DFT results

compound & space group & system & expt. & functional & result \\
\hline
Ag5SbS4 & Cmc21 & -2% biaxial strain in the (010) plane & Ag5SbS4 (Cmc21): a = 7.833, b = 12.458, c = 8.527 Å (diffraction, on the paper's own axes); unstrained Ag5SbS4 (stephanite, Cmc21): density = 6.2 g/cm³ & GGA-PBEsol & a 7.535 Å; unit-cell edge length b 12.44 Å; c 8.389 Å; D_calc 6.668 g cm⁻³; avg. NN distance rNN 2.481 Å; d_min(S–first shell) 2.467 Å \\
NiPt2Fe & P4/mmm, no. 123 & +1.2% [001] uniaxial strain & unstrained NiPt2Fe (ferronickelplatinum, P4/mmm): a = 3.871, c = 3.635 Å, density = 15.39 g/cm³ (calculated from X-ray cell) & GGA-PBE & a 2.710 Å; c 7.492 Å; D_calc 15.23 g cm⁻³; avg. NN distance rNN 2.679 Å; d_min(Ni–first shell) 2.678 Å; longest Ni–neighbour distance in the first coordination sphere 2.710 Å \\
Y3Cr6Si2 & I-42m & - & - & GGA-PBE & a 9.155 Å; c 9.191 Å \\
FeCo2Ga & Cmmm & - & - & GGA-PBEsol & a 5.616 Å; unit-cell edge length b 11.32 Å; c 2.871 Å; D_calc 8.864 g cm⁻³; avg. NN distance rNN 2.435 Å; d_min(Fe–first shell) 2.423 Å \\